DFT results

Ni4Si3Ge (Pm), -1.5% biaxial strain in the (010) plane by RPBE => DOS near E$_F$ (about ±0.2 eV) 0.275 states/eV per atom
tetragonal WSi$_2$ (I4/mmm) by PET-OMat-S (machine-learned potential) => lowest optical-branch frequency at the BZ center (negative for an imaginary mode) 254.3 cm^-1
Fe2Pt3Ni3 (Pmm2), +0.8% biaxial strain in the (001) plane by SCAN => magnetization M 1.3 Bohr magnetons per atom
ZrTi2GeO8 (P2) by GLLB-SC => electron effective mass 1.62 m_0
BaGdZn (Pnma) by PBE+U => maximum atom-resolved spin moment 7.100 Bohr magnetons
CoCuAl (P3m1) by PET-OMat-S (machine-learned potential) => second-order elastic constant C$_{44}$ 53.98 GPa, ν$_H$ 0.326, polycrystalline longitudinal sound velocity 5.510 km/s, polycrystalline transverse sound velocity 2.799 km/s, Θ$_D$ (elastic) 403.6 K
TiSi2O6 (C222), -1% biaxial strain in the (001) plane by GGA-PBEsol => calculated min. direct gap 4.215 eV
HgCdSeTe (Pmm2) by r²SCAN => lowest optical-branch frequency at the BZ center (negative for an imaginary mode) 19.44 cm^-1
GeSc2Se2Te2 (I-4m2), +2% biaxial strain in the (001) plane by GGA-PBE (remark: doubtful) => harmonic mean of the directional hole effective masses 0.327 m_0
Ti$_3$InN$_4$ (Pm$\bar{3}$m), at the lattice parameters of Hf$_3$InN$_4$ by GGA-PBEsol => magnetization M 0.0 Bohr magnetons per atom
SnSi$_4$ (R3m), +2.4% (0001) biaxial strain by SevenNet-0 (machine-learned potential) => strain energy 9.881 meV/atom, average in-plane stress (tensile positive) 2.856 GPa
Al$_5$GaP$_6$ (P31m), +1.6% (0001) biaxial strain by GFN1-xTB (tight binding) => volume per atom 22 Å^3/atom
TaRe$_2$Mo$_2$P$_5$ (Amm2), at a pressure of 7.5 GPa by GGA-PBE => a-axis lattice constant 3.164 Å, unit-cell parameter b 3.224 Å, c 27.91 Å, ρ$_{calc}$ 10.50 g cm⁻³, average nearest-neighbor distance ⟨d$_{NN}$⟩ 2.436 Å, minimum first-shell distance around Ta 2.469 Å
rhombohedral perovskite LaGaO$_3$, relaxed from R$\bar{3}$c by GGA-PBE => calculated VBM–CBM gap 3.3 eV; vs expt.: LaGaO3 (orthorhombic perovskite, Pnma): band gap 4.4 eV
Mg$_4$ReN$_4$ (P$\bar{4}$3m), +3% (001) biaxial strain by GGA-PBE => calculated VBM–CBM gap 0.0 eV
W$_2$MoCrN$_4$ (Cm), -0.75% (100) biaxial strain by GGA-PBE (remark: doubtful) => a-axis lattice constant 12.27 Å, unit-cell parameter b 2.810 Å, c 4.873 Å, ρ$_{calc}$ 12.30 g cm⁻³, average nearest-neighbor distance ⟨d$_{NN}$⟩ 2.106 Å, minimum first-shell distance around Cr 2.077 Å
WSeTe (P$\bar{3}$m1), -1% (0001) biaxial strain by rev-vdW-DF2 (remark: without LO-TO splitting) => highest optical phonon frequency at Γ 278 cm^-1
Ta$_4$WMo$_3$N$_8$ (C2/m), +2.25% (010) biaxial strain by DFT-LDA => DOS near E$_F$ (about ±0.4 eV) 0.429 states/eV per atom
Mg$_3$ZnO$_4$ (P4/mmm) by RPBE => compression modulus 148 GPa
PtNi$_3$SiGe$_3$ (Pm), [100]–[010] shear strain: +4.5% by SCAN => calculated VBM–CBM gap 0.0 eV
TlAuBi$_2$ (P4/mmm) by SevenNet-0 (machine-learned potential) (remark: doubtful: it relaxed to a cell whose proportions differ from the given one's by over 8%) => second-order elastic constant C$_{11}$ 57.22 GPa, second-order elastic constant C$_{12}$ 53.46 GPa, second-order elastic constant C$_{13}$ 36.10 GPa, second-order elastic constant C$_{33}$ 37.54 GPa, second-order elastic constant C$_{44}$ -2.52 GPa
Zr$_5$TiN$_6$ (C2/m), uniaxial [001] strain of +3% by PET-OMat-S (machine-learned potential) => volume per atom 12 Å^3/atom
Ca$_5$V$_4$NiO$_{15}$ (P$\bar{3}$m1) by PBE+U => E$_f$ -2.7 eV atom⁻¹
Ti$_4$FeS$_8$ (C2/m) by CHGNet 0.3.0 (machine-learned potential) => volume per atom 17 Å^3/atom; vs expt.: volume 17.82 Å³/atom (diffraction)
Sn3SiC4 (P-43m), +2.4% biaxial strain in the (001) plane by GGA-PBE => static dielectric constant ε$_0$ 14
Cs$_3$KAg$_2$Sb$_2$ (Pm) by PET-OMat-S (machine-learned potential) => Hill-averaged shear modulus G$_H$ 5.38 GPa, isotropic Young's modulus in the Voigt–Reuss–Hill (VRH) scheme 14.22 GPa, ν$_H$ 0.323, polycrystalline longitudinal sound velocity 2.152 km/s, polycrystalline transverse sound velocity 1.102 km/s, Θ$_D$ (elastic) 105.7 K
Pd2AuBi (Fm-3m) by PET-OMAD-S (machine-learned potential) => lowest optical-branch frequency at the BZ center (negative for an imaginary mode) 98.90 cm^-1
TiAl (P$\bar{6}$m2) by GGA-PBEsol => lowest optical-branch frequency at the BZ center (negative for an imaginary mode) 182.7 cm^-1
GaAlN$_2$ (P3m1), +1.5% (0001) biaxial strain by PET-MAD-S 1.6 (machine-learned potential) => lowest optical-branch frequency at the BZ center (negative for an imaginary mode) 194.0 cm^-1
Ti$_3$Nb$_2$N$_5$ (R$\bar{3}$m) by GGA-PBEsol => volume per atom 10 Å^3/atom
GaScN$_2$ (P3m1) by vdW-DF2 (remark: doubtful: it includes the strain energy of another functional's geometry) => E$_f$ -1.0 eV atom⁻¹
ZrP (Fm-3m) by LAK => DOS near E$_F$ (about ±0.2 eV) 0.457 states/eV per atom, average v$_F$ 8.144 10⁵ m/s